Calculated properties

crystal, symmetry, experimental value, method, remark, result
rhombohedral magnesium scandium gallium oxide (MgScGaO4), "R3m, #160", -, SevenNet-l3i5 (machine-learned potential), -, elastic stiffness c44 70.45 GPa; ν_VRH 0.318; polycrystalline longitudinal sound velocity 7.527 km/s; transverse elastic wave velocity in the polycrystal 3.892 km/s; Debye temperature from elastic constants 573.0 K
rhombohedral manganese zirconium titanium oxide (Mn2ZrTiO6), "R3, #146", -, SevenNet-0 (machine-learned potential), not the ground state, elastic stiffness c44 41.70 GPa; ν_VRH 0.355; polycrystalline longitudinal sound velocity 6.300 km/s; transverse elastic wave velocity in the polycrystal 2.990 km/s; Debye temperature from elastic constants 438.3 K
ZrPdSi2, P4/mmm, -, PET-OMat-S (machine-learned potential), -, elastic stiffness c44 43.68 GPa; ν_VRH 0.406
SnPbSi14, P-42m, -, DFT-PBEsol, doubtful, elastic stiffness c44 52.65 GPa; ν_VRH 0.268; polycrystalline longitudinal sound velocity 6.439 km/s; transverse elastic wave velocity in the polycrystal 3.625 km/s; Debye temperature from elastic constants 430.1 K
tetragonal yttrium scandium aluminum oxide (Y2ScAlO6), "P4/mmm, #123", -, MACE-MPA-0 (machine-learned potential), -, elastic stiffness c44 87.53 GPa; ν_VRH 0.247; polycrystalline longitudinal sound velocity 7.926 km/s; transverse elastic wave velocity in the polycrystal 4.595 km/s; Debye temperature from elastic constants 671.3 K
trigonal In2BP3, "P3m1, #156", -, MACE-MPA-0 (machine-learned potential), -, elastic stiffness c44 21.76 GPa; ν_VRH 0.371; empirical Vickers hardness estimate 3.043 GPa; polycrystalline longitudinal sound velocity 4.802 km/s; transverse elastic wave velocity in the polycrystal 2.173 km/s; Debye temperature from elastic constants 261.9 K
Ta5Nb5N12, P321, -, MACE-MPA-0 (machine-learned potential), -, elastic stiffness c44 164.9 GPa; ν_VRH 0.258; polycrystalline longitudinal sound velocity 6.990 km/s; transverse elastic wave velocity in the polycrystal 3.994 km/s; Debye temperature from elastic constants 589.2 K
hexagonal indium gallium selenide (InGaSe3), "P63/mmc, #194", -, DFT-PBE, -, elastic stiffness c44 23.37 GPa
trigonal bismuth gallium aluminum nitride (BiGa3Al2N6), "P3m1, #156", -, PET-MAD-S 1.6 (machine-learned potential), -, elastic stiffness c44 11.02 GPa
Pd, -, "C44 71.7 GPa (fcc, 298 K), Poisson's ratio 0.39 (polycrystal, 295 K), longitudinal speed of sound 4540 m/s (fcc, 293 K), transverse speed of sound 1.958 km/s (298 K, quasi-isotropic), Debye temperature 274 K (compiled low-temperature limit)", DFT-r2SCAN, -, elastic stiffness c44 63.17 GPa; ν_VRH 0.397; polycrystalline longitudinal sound velocity 4.521 km/s; transverse elastic wave velocity in the polycrystal 1.869 km/s; Debye temperature from elastic constants 255.5 K
tetragonal intermetallic CrFePtNi, "P4mm, #99", -, PET-OMat-S (machine-learned potential), -, elastic stiffness c44 127.3 GPa; ν_VRH 0.269; polycrystalline longitudinal sound velocity 5.239 km/s; transverse elastic wave velocity in the polycrystal 2.945 km/s; Debye temperature from elastic constants 419.0 K
rhombohedral SbGaAs2, "R3m, #160", -, SevenNet-0+D3(BJ) (machine-learned potential), doubtful: the cell is unstable against strain in DFT, elastic stiffness c44 2.18 GPa